Simulation summary

Within PBEsol, a neutral Cu-site vacancy (V$_\text{Cu}$) (4-fold site) in Sr$_2$PdCu$_3$Sn$_4$ [P$\bar{4}$m2, No. 115] (30-atom simulation cell) is found to have an electronic DOS in a window of about ±0.4 eV centered on the Fermi energy of 0.464 states/eV per atom. A neutral O-site vacancy (V$_\text{O}$) (3-fold site) in LiO$_2$ [P2$_1$/c, No. 14] (in the oxygen-rich limit, using a cell of 24 atoms) was studied in HSE06 (remark: doubtful: it includes the strain energy of another functional's geometry), where its energy of formation equals -0.01 eV. A neutral Pd vacancy in Pd4Au3Al [I4/mmm] (32-atom cell) was studied in r2SCAN, where its electronic DOS in a window of about ±0.4 eV centered on the Fermi energy equals 0.290 states/eV per atom. HfPt$_2$Se$_3$Te$_3$ [Cm, No. 8] was studied in B3PW91 (remark: doubtful), where its calculated maximum bandgap in the neighbourhood of the Fermi energy equals 0.695 eV and its calculated energy separation between the highest filled and lowest empty states equals 0.695 eV. Within PBEsol, the (0 1 0) facet of BaPdO$_3$ [C2/m, No. 12] (11.3 Å thick film) is found to have an electron affinity χ of 3.93 eV. Within HSE06, the (001) surface of ZrCrB [P4/nmm] (13.4 Å film) is found to have an E$_{vac}$ − E$_F$ of 3.61 eV. Within r2SCAN, a Cs dopant on a Ba site (Cs$_\text{Ba}$) (14-fold site) in Ba$_5$Bi$_3$ [P6$_3$/mcm, No. 193] (1 out of 20) is found to have a unit-cell edge length a of 10.35 Å, a unit-cell parameter c of 7.905 Å, an avg. dopant–NN distance (14 neighbors) of 4.056 Å and a volume change per atom of 0.651 %. Experimentally, Ga2AlN3 (alloy, P63mc) has a band gap of 4.09 eV (film, photoluminescence peak). Ga$_2$AlN$_3$ [P$\bar{4}$m2, No. 115] was studied in HSE06, where its calculated maximum bandgap in the neighbourhood of the Fermi energy equals 3.741 eV and its calculated energy separation between the highest filled and lowest empty states equals 3.741 eV. A neutral O-site vacancy (V$_\text{O}$) in Ag$_3$O [P$\bar{3}$1m, No. 162] (in the oxygen-rich limit, using a cell of 24 atoms) was studied in LDA (remark: doubtful: it includes the strain energy of another functional's geometry), where its energy of formation equals 1.09 eV. Neutral Pt on the Ga site (Pt$_\text{Ga}$) (site 2 of 3) in Sr$_2$Rh$_3$PtGa$_4$ [P$\bar{4}$m2, No. 115] (30-atom simulation cell) was studied in HSE06, where its electronic DOS in a window of about ±0.4 eV centered on the Fermi energy equals 0.313 states/eV per atom. The (11$\bar{2}$0) facet of Sc$_3$Sb$_2$S [P$\bar{3}$m1, No. 164] (5.9 Å thick film) was studied in r²SCAN+SOC, where its calculated E$_{gap}$ equals 0.00 eV. Within PBEsol, the (010) surface of Pd5Se4 [P21/c] (9.2 Å film) is found to have a mean nearest-neighbour (NN) spacing of 2.410 Å, a slab thickness d between the centres of the outermost atoms of 8.392 Å and a minimum interatomic distance of 2.352 Å.